{"compound": "MoPt", "space_group": "No. 187", "system": "at the lattice parameters of MoRu", "method": "DFT-PBEsol", "lowest optical phonon at the zone centre (negative if imaginary) [cm⁻¹]": 164.2, "resistivity from phonons at 300 K (in the basal plane) [μΩ cm]": 7.627, "resistivity from phonons at 300 K (along c) [μΩ cm]": 9.841, "electron-phonon coupling constant λ": 0.477, "electrons' mean free path at 300 K [nm]": 8.983}
{"compound": "CsVS3", "space_group": "No. 20", "method": "DFT-r2SCAN", "density [g/cm³]": 3.517, "mean distance to the nearest neighbour [Å]": 2.474, "lattice constant a [Å]": 7.396, "lattice constant b [Å]": 12.80, "lattice constant c [Å]": 5.584, "mean distance from the S site to its first shell of neighbours [Å]": 2.234}
{"compound": "Fe3Ir4Ga", "space_group": "No. 123", "method": "DFT-PBEsol", "lowest optical phonon at the zone centre (negative if imaginary) [cm⁻¹]": 75.58}
{"compound": "YPd2Al3", "space_group": "No. 191", "system": "under biaxial strain of +3% in the (10-10) plane", "method": "DFT-r2SCAN", "remark": "without LO-TO splitting", "highest zone-center phonon frequency [cm-1]": 444}
{"compound": "ordered Na1.5Li0.5Te", "space_group": "No. 115", "method": "DFT-PBEsol", "lowest optical phonon at the zone centre (negative if imaginary) [cm⁻¹]": 60.62, "mean electronic relative permittivity": 4.528, "long-wavelength refractive index (mean over directions)": 2.128, "birefringence (extraordinary less ordinary index)": -0.002}
{"compound": "Sr2NiCuP2", "space_group": "Amm2", "method": "DFT-HSE06", "computed band gap [eV]": 0.00}
{"compound": "Cu3BiS4", "space_group": "I-42m", "method": "TM", "density of states within about 0.4 eV of the Fermi level [states/eV per atom]": 0.606}
{"compound": "Mg3Cu3S4Te2", "space_group": "No. 156", "system": "P = 1 GPa", "method": "MS-PBEl", "volume [Å³/atom]": 22.4}
{"compound": "Mo2N", "space_group": "P-31m", "system": "on the lattice of Ta2N", "method": "DFT-r2SCAN", "computed band gap [eV]": 0.00, "measured": "unstrained Mo2N (phase not stated): band gap = 0 eV (a metal, no gap)"}
{"compound": "Cs2NaTaSe4", "space_group": "No. 121", "method": "DFT-PBEsol", "mean electron effective mass [m_e]": 0.75}
{"compound": "MoPt4", "space_group": "I4/m", "system": "+1% biaxial strain in the (001) plane", "method": "BLYP", "density of states within about 0.2 eV of the Fermi level [states/eV per atom]": 1.032, "energy relative to the unstrained cell [meV/atom]": 2.694, "mean in-plane stress, positive in tension [GPa]": 2.610}
{"compound": "CaIn3", "space_group": "No. 225", "method": "DFT (LDA)", "formation energy [eV/atom]": -0.29}
{"compound": "ordered Na0.5Li0.5TaS2", "space_group": "No. 164", "method": "DFT-PBEsol", "elastic constant C13 [GPa]": 42.39, "elastic constant C33 [GPa]": 141.7, "elastic constant C44 [GPa]": 48.84, "Poisson's ratio (Hill average)": 0.226, "longitudinal speed of sound in a polycrystal [km/s]": 5.056, "transverse speed of sound in a polycrystal [km/s]": 3.010}
{"compound": "antiperovskite Mg3NSb", "system": "under biaxial strain of +1.6% in the (001) plane", "method": "DFT-r2SCAN", "computed smallest direct gap [eV]": 1.138, "measured": "Mg3NSb (Pm-3m): smallest direct gap = 1.3 eV (film, 295 K, optical absorption onset)"}
{"compound": "KNbO3", "space_group": "R-3", "method": "DFT (LDA)", "computed band gap [eV]": 3.94}
{"compound": "Na2SrSnCl6", "space_group": "No. 146", "method": "PET-OMAD-S (machine-learned potential)", "formation energy [eV/atom]": -1.79}
{"compound": "Ta3AlC2", "space_group": "No. 194", "method": "MS-PBEl", "density of states within about 0.4 eV of the Fermi level [states/eV per atom]": 0.185}
{"compound": "VMnFeSn", "space_group": "No. 216", "method": "DFT-HSE06", "formation energy [eV/atom]": 0.56}
{"compound": "Be5Pt", "space_group": "F-43m", "system": "-1.2% biaxial strain in the (001) plane", "method": "DFT-r2SCAN", "energy relative to the unstrained cell [meV/atom]": 3.785, "mean in-plane stress, positive in tension [GPa]": -5.785}
{"compound": "Cs2ThAu2Se4", "space_group": "No. 12", "method": "DFT-PBEsol", "bulk modulus [GPa]": 21}
{"compound": "LaBiScAlO6", "space_group": "No. 146", "method": "DFT-PBEsol", "hole mass (harmonic mean over directions) [m_e]": 2.129, "shear modulus (Hill average) [GPa]": 81.73, "Young's modulus (Hill average) [GPa]": 209.2, "elastic constant C11 [GPa]": 290.8, "elastic constant C12 [GPa]": 121.0}
{"compound": "CaPd3Au2", "space_group": "P6/mmm", "method": "DFT-PBEsol", "formation energy [eV/atom]": -0.43}
{"compound": "Cr5Al4Si", "space_group": "No. 123", "method": "PBEsol+SOC", "computed band gap [eV]": 0.00}
{"compound": "Ba3Lu2O7", "space_group": "No. 139", "system": "under biaxial strain of -1% in the (110) plane", "method": "DFT-r2SCAN", "lattice constant a [Å]": 4.275, "lattice constant c [Å]": 21.65, "density [g/cm³]": 7.336, "mean distance to the nearest neighbour [Å]": 2.278, "shortest distance from Ba to its first shell of neighbours [Å]": 2.551, "longest distance from Ba to its first shell of neighbours [Å]": 3.063}
{"compound": "Pb4HgS5", "space_group": "No. 166", "method": "DFT-HSE06", "density [g/cm³]": 7.806, "mean distance to the nearest neighbour [Å]": 2.922, "lattice constant a [Å]": 4.165, "lattice constant c [Å]": 50.54, "mean distance from the Hg site to its 6 nearest neighbours [Å]": 2.812}
{"compound": "SnS2", "space_group": "No. 227", "system": "strained +5.4% in shear between [001] and [110]", "method": "DFT-PBEsol", "remark": "doubtful", "static dielectric constant": 13.8, "measured": "unstrained SnS2 (P-3m1): static permittivity = 17.8 (in the basal plane, infrared reflectivity)"}
{"compound": "Cu2HgPbS4", "space_group": "No. 121", "system": "under biaxial strain of +2% in the (001) plane", "method": "DFT-PBEsol", "lowest optical phonon at the zone centre (negative if imaginary) [cm⁻¹]": 47.15}
{"compound": "Sc2Se3", "space_group": "No. 62", "method": "PBE0", "computed smallest direct gap [eV]": 1.576, "measured": "Sc2Se3 (Fddd): band gap = 2.13 eV"}
{"compound": "Ru2IrAg", "space_group": "No. 47", "method": "rev-vdW-DF2", "formation energy [eV/atom]": 0.36}
{"compound": "Rb2AsAgCl6", "space_group": "No. 225", "method": "DFT-PBEsol", "lowest optical phonon at the zone centre (negative if imaginary) [cm⁻¹]": -28.68}
{"compound": "GaBNP", "space_group": "No. 26", "method": "DFT-r2SCAN", "formation energy [eV/atom]": -0.39}
{"compound": "ordered Fe5Si0.5Ge0.5", "space_group": "No. 12", "method": "DFT-r2SCAN", "remark": "doubtful", "highest zone-centre vibration of the computed cell [cm⁻¹]": 343.7, "energy of mixing from Fe5Si and Fe5Ge in the P-3m1 structure [meV/atom]": 1.490}